Simulation summary

Calculations on InKO6Ti2 (No. 121) (at a pressure of 4 GPa) with PBEsol yield an atomic volume of 11.1 Å^3/atom. Calculations on In2AlAsSb2 (Imm2) (+2.4% biaxial strain in the (100) plane) with PBE+D4 yield an atomic volume of 31.7 Å^3/atom. Calculations on Au4GeSb4Si (No. 38) with PBE yield an atomic volume of 24.6 Å^3/atom. With PBEsol, we obtain for BrCs3I2 (No. 123) (under biaxial strain of +1% in the (001) plane) an atomic volume of 44.0 Å^3/atom. Calculations on Ga3V (No. 223) (at a pressure of 10 GPa) with MACE-MPA-0 (machine-learned potential) (remark: not the ground state) yield an atomic volume of 14.3 Å^3/atom. Calculations on AlAs6GaIn4 (No. 8) with PBEsol yield an atomic volume of 26.3 Å^3/atom. Calculations on SSeZn2 (No. 156) (under biaxial strain of +3% in the (0001) plane) with PBEsol yield an atomic volume of 21.7 Å^3/atom. Calculations on palladium sulfide (PdS) (No. 194) with PBE yield an atomic volume of 16.5 Å^3/atom. Experiment gives PdS (P42/m) a volume of 17.08 Å³/atom (diffraction). With r2SCAN, we obtain for O5TiW (No. 5) an atomic volume of 11.2 Å^3/atom. Calculations on AgLa (No. 221) with LDA yield an atomic volume of 25.5 Å^3/atom. In experiments on AgLa (Pm-3m), the volume is 26.58 Å³/atom (diffraction). With r2SCAN, we obtain for Ge5SiSn2 (No. 160) an atomic volume of 25.4 Å^3/atom. With PBEsol, we obtain for K2CdHgBr6 (P4/mmm) (at 4.5 GPa) an atomic volume of 29.2 Å^3/atom. With r2SCAN+D4, we obtain for w-boron nitride an atomic volume of 5.9 Å^3/atom. In the lab, BN (F-43m) shows a volume of 5.91 Å³/atom (diffraction). With PET-OMat-S+D3(BJ) (machine-learned potential), we obtain for GeO6Si2 (No. 21) an atomic volume of 14.7 Å^3/atom. Calculations on Cl8SbTa (No. 65) (at a pressure of 0.5 GPa) with PET-OMat-S+D3(BJ) (machine-learned potential) yield an atomic volume of 26.3 Å^3/atom. Calculations on WMoS2Se2 (R3m) (at 3 GPa) with GFN1-xTB (tight binding) yield an atomic volume of 17.3 Å^3/atom.